First-principles data

Ta<sub>3</sub>BC<sub>2</sub> (#139), at 16 GPa; PBE; a 3.142 angstrom; unit-cell parameter c 13.35 angstrom; ρ<sub>calc</sub> 14.56 g/cm³; mean nearest-neighbour (NN) spacing 2.209 angstrom; mean Ta-site bond distance (CN = 6) 2.223 angstrom
KLaHfSnO<sub>6</sub> (#99), +1.2% biaxial strain in the (001) plane; PBEsol; a 4.113 angstrom; unit-cell parameter c 8.110 angstrom; ρ<sub>calc</sub> 6.915 g/cm³; mean nearest-neighbour (NN) spacing 2.198 angstrom; minimum first-shell distance around O 2.010 angstrom; longest O–neighbour distance in the first coordination sphere 2.079 angstrom
ordered HfTa<sub>0.5</sub>Nb<sub>0.5</sub>C<sub>2</sub> (#12); PBE; a 10.71 angstrom; lattice parameter b 3.217 angstrom; unit-cell parameter c 5.577 angstrom; ρ<sub>calc</sub> 11.91 g/cm³; mean nearest-neighbour (NN) spacing 2.262 angstrom; lattice parameter β (conventional cell) 100.0 degrees
theta-aluminium oxide (#12), -2% uniaxial strain along [001]; PBEsol; a 11.93 angstrom; lattice parameter b 2.920 angstrom; unit-cell parameter c 5.524 angstrom; ρ<sub>calc</sub> 3.619 g/cm³; mean nearest-neighbour (NN) spacing 1.784 angstrom; minimum first-shell distance around O 1.750 angstrom [expt.: Al2O3 (C2/m): a = 11.795, b = 2.91, c = 5.621 Å (powder, diffraction structure refinement, on the paper's own axes); unstrained Al2O3 (θ, C2/m): density = 3.56 g/cm³ (293 K)]
Si<sub>4</sub>C<sub>3</sub>Ge (#38); r²SCAN; a 3.206 angstrom; lattice parameter b 6.661 angstrom; unit-cell parameter c 9.443 angstrom; ρ<sub>calc</sub> 3.639 g/cm³; mean nearest-neighbour (NN) spacing 1.957 angstrom; minimum first-shell distance around Ge 2.215 angstrom
ordered GaP<sub>0.5</sub>As<sub>0.25</sub>Sb<sub>0.25</sub> (#25), +1% biaxial strain in the (100) plane; PBE; a 4.040 angstrom; lattice parameter b 8.205 angstrom; unit-cell parameter c 5.792 angstrom; ρ<sub>calc</sub> 4.649 g/cm³; mean nearest-neighbour (NN) spacing 2.466 angstrom; minimum first-shell distance around P 2.434 angstrom
ordered Zr<sub>0.5</sub>Ti<sub>0.5</sub>N (#166), +0.8% biaxial strain in the (0001) plane; PBE; a 3.162 angstrom; unit-cell parameter c 30.46 angstrom; ρ<sub>calc</sub> 6.314 g/cm³; mean nearest-neighbour (NN) spacing 2.211 angstrom; minimum first-shell distance around Zr 2.269 angstrom; longest Zr–neighbour distance in the first coordination sphere 2.275 angstrom
TiVFe<sub>2</sub> (#123), +2% biaxial strain in the (001) plane; PBEsol; a 2.922 angstrom; unit-cell parameter c 5.680 angstrom; ρ<sub>calc</sub> 7.208 g/cm³; mean nearest-neighbour (NN) spacing 2.493 angstrom; minimum first-shell distance around Fe 2.478 angstrom; longest Fe–neighbour distance in the first coordination sphere 2.944 angstrom
Mg<sub>3</sub>B<sub>5</sub>C (#38); PBE; a 3.515 angstrom; lattice parameter b 3.007 angstrom; unit-cell parameter c 15.69 angstrom; ρ<sub>calc</sub> 2.783 g/cm³; mean nearest-neighbour (NN) spacing 1.961 angstrom; minimum first-shell distance around B 1.658 angstrom
TaNb<sub>5</sub>N<sub>6</sub> (#44); r²SCAN; a 2.951 angstrom; lattice parameter b 17.27 angstrom; unit-cell parameter c 5.111 angstrom; ρ<sub>calc</sub> 9.301 g/cm³; mean nearest-neighbour (NN) spacing 2.224 angstrom; minimum first-shell distance around Ta 2.216 angstrom
SnMoS<sub>4</sub> (#10); rev-vdW-DF2; a 5.502 angstrom; lattice parameter b 3.451 angstrom; unit-cell parameter c 6.523 angstrom; ρ<sub>calc</sub> 4.600 g/cm³; mean nearest-neighbour (NN) spacing 2.449 angstrom; lattice parameter β (conventional cell) 92.18 degrees
ordered In<sub>0.75</sub>Ga<sub>0.25</sub>Te<sub>0.25</sub>Se<sub>0.75</sub> (#6), -0.75% biaxial strain in the (001) plane; r²SCAN+D3(BJ); a 6.916 angstrom; lattice parameter b 4.000 angstrom; unit-cell parameter c 8.844 angstrom; ρ<sub>calc</sub> 5.486 g/cm³; mean nearest-neighbour (NN) spacing 2.593 angstrom; minimum first-shell distance around Ga 2.476 angstrom
LiSn<sub>3</sub>O<sub>4</sub> (#65), at 20 GPa; PBE; a 6.673 angstrom; lattice parameter b 9.011 angstrom; unit-cell parameter c 3.278 angstrom; ρ<sub>calc</sub> 7.196 g/cm³; mean nearest-neighbour (NN) spacing 2.192 angstrom; average distance from the Sn site to the atoms in its nearest-neighbour shell 2.356 angstrom
Y2C3 (I-43d); r²SCAN; a 8.243 angstrom; ρ<sub>calc</sub> 5.071 g/cm³; mean nearest-neighbour (NN) spacing 1.803 angstrom; minimum first-shell distance around C 1.332 angstrom; longest C–neighbour distance in the first coordination sphere 1.332 angstrom [expt.: a = 8.226 Å (Pu2C3 type), density = 5.09 g/cm³ (Pu2C3 type, X-ray density; prepared at 70 kbar, 1300 C, X-ray diffraction)]
LaNi<sub>4</sub>Cu (#187); PBEsol; a 4.960 angstrom; unit-cell parameter c 3.931 angstrom; ρ<sub>calc</sub> 8.668 g/cm³; mean nearest-neighbour (NN) spacing 2.501 angstrom
Bi<sub>2</sub>CoAlO<sub>6</sub> (#25); rev-vdW-DF2 (remark: not the ground state); a 3.682 angstrom; lattice parameter b 7.381 angstrom; unit-cell parameter c 4.687 angstrom; ρ<sub>calc</sub> 7.821 g/cm³; mean nearest-neighbour (NN) spacing 1.931 angstrom; minimum first-shell distance around Bi 2.288 angstrom
NbRu<sub>2</sub>IrO<sub>8</sub> (#44); r²SCAN; a 6.456 angstrom; lattice parameter b 6.575 angstrom; unit-cell parameter c 6.149 angstrom; ρ<sub>calc</sub> 7.828 g/cm³; mean nearest-neighbour (NN) spacing 1.969 angstrom; longest Ir–neighbour distance in the first coordination sphere 1.998 angstrom
PSe (#164), +1.5% uniaxial strain along [11-20]; PBE+D3(BJ); a 3.589 angstrom; unit-cell parameter c 20.64 angstrom; ρ<sub>calc</sub> 4.714 g/cm³; mean nearest-neighbour (NN) spacing 2.501 angstrom; minimum first-shell distance around P 2.347 angstrom; longest P–neighbour distance in the first coordination sphere 2.661 angstrom
GaB<sub>3</sub>N<sub>2</sub>P<sub>2</sub> (#38); PBEsol; a 3.064 angstrom; lattice parameter b 6.120 angstrom; unit-cell parameter c 8.819 angstrom; ρ<sub>calc</sub> 3.858 g/cm³; mean nearest-neighbour (NN) spacing 1.768 angstrom; minimum first-shell distance around N 1.619 angstrom
Mg<sub>2</sub>Ag<sub>3</sub>VO<sub>6</sub> (#70); PBE+U; a 6.608 angstrom; lattice parameter b 9.341 angstrom; unit-cell parameter c 18.15 angstrom
V<sub>3</sub>Mn<sub>3</sub>Sn<sub>2</sub> (#6), at 2.5 GPa; PBEsol; a 5.278 angstrom; lattice parameter b 4.241 angstrom; unit-cell parameter c 5.372 angstrom; ρ<sub>calc</sub> 8.368 g/cm³; mean nearest-neighbour (NN) spacing 2.412 angstrom; minimum first-shell distance around V 2.260 angstrom
AlBN<sub>2</sub> (#156), at 4 GPa; PBEsol; a 2.835 angstrom; unit-cell parameter c 4.647 angstrom; ρ<sub>calc</sub> 3.379 g/cm³; mean nearest-neighbour (NN) spacing 1.634 angstrom
In6AlP7 (I-4m2), +1.5% biaxial strain in the (001) plane; LDA; a 4.148 angstrom; unit-cell parameter c 39.67 angstrom; ρ<sub>calc</sub> 4.538 g/cm³; mean nearest-neighbour (NN) spacing 2.503 angstrom; minimum first-shell distance around Al 2.404 angstrom; longest Al–neighbour distance in the first coordination sphere 2.404 angstrom
BiPd (#194), +2.4% uniaxial strain along [1-100]; PBEsol; a 4.324 angstrom; unit-cell parameter c 5.590 angstrom; ρ<sub>calc</sub> 11.80 g/cm³; mean nearest-neighbour (NN) spacing 2.815 angstrom; minimum first-shell distance around Pd 2.795 angstrom; longest Pd–neighbour distance in the first coordination sphere 2.851 angstrom [expt.: unstrained BiPd (P63/mmc): a = 4.23, c = 5.69 Å (diffraction); unstrained BiPd (sobolevskite, P63/mmc): density = 11.88 g/cm³ (X-ray density)]
ordered Cd<sub>0.5</sub>Zn<sub>0.5</sub>Se (#156), at 6 GPa; PBEsol; a 3.994 angstrom; unit-cell parameter c 6.693 angstrom; ρ<sub>calc</sub> 6.028 g/cm³; mean nearest-neighbour (NN) spacing 2.425 angstrom
MoRuN<sub>2</sub> (#194); PBEsol; a 2.850 angstrom; unit-cell parameter c 11.06 angstrom; ρ<sub>calc</sub> 9.607 g/cm³; mean nearest-neighbour (NN) spacing 2.129 angstrom
ordered Mg<sub>0.5</sub>Zn<sub>0.5</sub>Cl<sub>2</sub> (#12), +2.4% biaxial strain in the (100) plane; PBE+D3(BJ); a 11.70 angstrom; lattice parameter b 3.670 angstrom; unit-cell parameter c 6.348 angstrom; ρ<sub>calc</sub> 2.869 g/cm³; mean nearest-neighbour (NN) spacing 2.500 angstrom; minimum first-shell distance around Mg 2.517 angstrom
Ga<sub>2</sub>Al<sub>2</sub>N<sub>3</sub>As (#8), +1% biaxial strain in the (010) plane; LDA; a 12.42 angstrom; lattice parameter b 3.290 angstrom; unit-cell parameter c 5.790 angstrom; ρ<sub>calc</sub> 4.872 g/cm³; mean nearest-neighbour (NN) spacing 1.998 angstrom; minimum first-shell distance around Al 1.933 angstrom
MgSn<sub>3</sub>Cd<sub>2</sub>O<sub>6</sub> (#99), at 1.5 GPa; PBE+D3(BJ); a 3.977 angstrom; unit-cell parameter c 11.83 angstrom; ρ<sub>calc</sub> 6.223 g/cm³; mean nearest-neighbour (NN) spacing 2.176 angstrom; minimum first-shell distance around Sn 2.249 angstrom; longest Sn–neighbour distance in the first coordination sphere 2.283 angstrom
ZnLa<sub>2</sub>O<sub>4</sub> (#139); PBEsol; a 3.891 angstrom; unit-cell parameter c 12.55 angstrom; ρ<sub>calc</sub> 7.116 g/cm³; mean nearest-neighbour (NN) spacing 2.134 angstrom
ordered W<sub>0.5</sub>Mo<sub>0.5</sub>Se<sub>3</sub> (#51), at 0.5 GPa; PBE+D3(BJ); a 9.210 angstrom; lattice parameter b 9.171 angstrom; unit-cell parameter c 5.959 angstrom; ρ<sub>calc</sub> 4.973 g/cm³; mean nearest-neighbour (NN) spacing 2.342 angstrom; minimum first-shell distance around Mo 2.244 angstrom
Bi4Te3SSe2 (Pm), -2% uniaxial strain along [001]; PBE+D3(BJ); a 7.382 angstrom; lattice parameter b 4.280 angstrom; unit-cell parameter c 9.853 angstrom; ρ<sub>calc</sub> 7.751 g/cm³; mean nearest-neighbour (NN) spacing 2.915 angstrom; minimum first-shell distance around Bi 2.736 angstrom